{"formula": "Ga2Al3As4Sb", "sg": "R3m", "case": "(11-20) surface, 4.1 Å film", "xc": "r2SCAN meta-GGA", "ionization potential [eV]": 5.59}
{"formula": "HfZrO3Te", "case": "neutral oxygen vacancy defect (site 3 of 3) in a sheet, 24-atom cell", "xc": "HSE06@PBE", "remark": "doubtful", "ionization potential [eV]": 4.82}
{"formula": "rhombohedral ordered GeTe0.5Se0.5 (11-20) surface", "sg": "No. 160", "case": "8.1 Å film", "xc": "DFT (PBEsol)", "ionization potential [eV]": 4.72}
{"formula": "trigonal SiSSe", "sg": "No. 156", "case": "two-dimensional crystal, 2 layers", "xc": "PBEsol+D3(BJ)", "remark": "doubtful", "ionization potential [eV]": 6.01}
{"formula": "thortveitite-type In2Ge2O7", "sg": "C2/m", "case": "(110) surface, 5.3 Å film", "xc": "DFT (PBE)", "ionization potential [eV]": 7.41}
{"formula": "indium antimonide-I (1 1 0) surface", "case": "6.9 Å film", "xc": "revPBE", "ionization potential [eV]": 4.37, "lab value": "ionisation energy = 4.84 eV (single crystal, (110) face, 1x1 surface)"}
{"formula": "rhombohedral GeSe", "sg": "R3m", "case": "sheet, 2 layers", "xc": "rev-vdW-DF2", "remark": "doubtful", "ionization potential [eV]": 5.71, "lab value": "GeSe (orthorhombic (GeS-type, Pnma)): ionisation energy = 5.47 eV (photoemission)"}
{"formula": "trigonal ordered Mg0.25Cd0.5Zn0.25S (11-20) surface", "sg": "No. 156", "case": "8.0 Å film", "xc": "PW91", "ionization potential [eV]": 6.20}
{"formula": "gamma-tellurium dioxide (0 1 0) surface", "case": "5.1 Å film", "xc": "DFT (PBEsol)", "ionization potential [eV]": 5.94}
{"formula": "rhombohedral GeBiSbS4", "sg": "No. 160", "case": "two-dimensional crystal, 2 layers", "xc": "DFT (PBEsol)", "remark": "doubtful", "ionization potential [eV]": 5.63}
{"formula": "In2Ga2Se3S", "case": "sheet", "xc": "PBEsol+D3", "remark": "doubtful", "ionization potential [eV]": 6.02}
{"formula": "CuPt-ordered Ga0.5Al0.5As (11-20) surface", "case": "8.1 Å film", "xc": "DFT (PBE)", "ionization potential [eV]": 5.18}